Crystal; Symmetry; Theory; Result; lab value
hexagonal Co-Pd compound CoPd; P-6m2, hexagonal; revTPSS; "density of states within about 0.2 eV of the Fermi level 0.954 states/eV per atom; mean Fermi velocity 3.539 10⁵ m/s; spin polarisation near the Fermi level -71.66 %; largest spin moment on one atom 1.930 μB"; Co0.5Pd0.5 (alloy, Fm-3m): ordered moment = 1.97 μB (for Co, magnetic diffuse neutron scattering)
hcp magnesium; -; PBE; volume 22.8 Å³/atom; volume = 23.24 Å³/atom (diffraction)